Computed values

[MGGAC] Sn9Si (space group R3m), +1% biaxial strain in the (0001) plane: calculated E_gap = 0.00 eV
[rev-vdW-DF2] AlSCl (space group R3m): calculated E_gap = 3.61 eV
[HSE06+D3] monoclinic C₂BiO₃ (space group #12), -1.6% biaxial strain in the (100) plane: calculated E_gap = 3.50 eV
[HSE06] triclinic RbAsCl₃F (space group #1), -1.5% biaxial strain in the (001) plane: calculated E_gap = 4.68 eV
[LDA] hexagonal KInO₂ (space group #194), +1% biaxial strain in the (11-20) plane: calculated E_gap = 2.25 eV
[PBEsol+U] cubic MnZrF₆, +1% biaxial strain in the (001) plane: calculated E_gap = 4.82 eV
[PBEsol] GeSi3 (space group R3m), +1.6% biaxial strain in the (0001) plane: calculated E_gap = 0.36 eV
[evGW0@r²SCAN] tetragonal Cu₂HgSiS₄ (space group #121): calculated E_gap = 1.22 eV
[HSE06] KNa2Au3As2 (space group R-3m): calculated E_gap = 0.75 eV
[EV93] tetragonal ordered Mg₀.₈Zn₀.₂O (space group #87): calculated E_gap = 3.63 eV
[WC] trigonal InAl₂P₂As (space group #156), on the lattice of GaAl2P2As: calculated E_gap = 1.09 eV
[DD-PBE0] monoclinic Ba₂PbSnO₆ (space group #12): calculated E_gap = 1.47 eV
[r²SCAN-L] tetragonal ordered ZrSi₀.₅Ge₀.₅O₄ (space group #119): calculated E_gap = 4.77 eV
[r2SCAN] orthorhombic La₂LiCuZn₄ (space group #38): calculated E_gap = 0.00 eV
[HSE06] monoclinic LaGaSe₂ (space group #4): calculated E_gap = 1.07 eV
[r2SCAN] tetragonal HfCu (space group #129): calculated E_gap = 0.00 eV
[DD-r²SCANH] triclinic Al₂Sn₄O₁₁ (space group #2): calculated E_gap = 4.49 eV
[r²SCAN50+SOC] tetragonal In₂B₃N₅ (space group #119), at 2 GPa: calculated E_gap = 4.83 eV
[LDA] trigonal W₂TiSiC₄ (space group #156): calculated E_gap = 0.00 eV
[PBEsol] cubic ordered BaZr₀.₅Ti₀.₅O₃ (space group #225), +0.75% uniaxial strain along [111]: calculated E_gap = 2.36 eV; vs experimental value: unstrained BaZr0.5Ti0.5O3 (alloy, Pm-3m): band gap 3.3 eV (diffuse reflectance)
[r2SCAN] Hf5GeN8 (space group R-3m): calculated E_gap = 1.04 eV
[vdW-DF-cx] hexagonal NbNi₆Al (space group #187): calculated E_gap = 0.00 eV
[HSEsol] rhombohedral ZrCoSi₂ (space group #166): calculated E_gap = 0.00 eV
[HSE06] tetragonal ordered Sr₁.₅Ca₀.₅Mg (space group #123), on the lattice of Ba3CaMg2: calculated E_gap = 0.00 eV
[DD-r²SCANH] AlN (space group F-43m): calculated E_gap = 5.59 eV; vs experimental value: band gap 5.34 eV (zincblende)
[DD-PBE0+SOC] orthorhombic InGaAlP₃ (space group #20), on the lattice of InGaAlAs3: calculated E_gap = 1.53 eV
[HISS+SOC] 1T-WS₂: calculated E_gap = 0.00 eV; vs experimental value: WS2 (layer-type, P63/mmc): band gap 1.35 eV
[HSE06] tetragonal BaSrPt (space group #107): calculated E_gap = 0.00 eV
[GLLB-SC] Ge2SSe3 (space group Cm), -3.6% biaxial strain in the (001) plane: calculated E_gap = 1.97 eV
[DD-RSH-CAM] trigonal BeZn₅Se₆ (space group #156): calculated E_gap = 3.28 eV
[HSE06] rhombohedral Mg₂Pb₃S₃Se₂ (space group #166), -2% biaxial strain in the (10-10) plane: calculated E_gap = 0.96 eV
[MS2] cubic LiYAuIn (space group #216) (remark: doubtful: the gap is so narrow that the bands may be crossed or inverted): calculated E_gap = 0.04 eV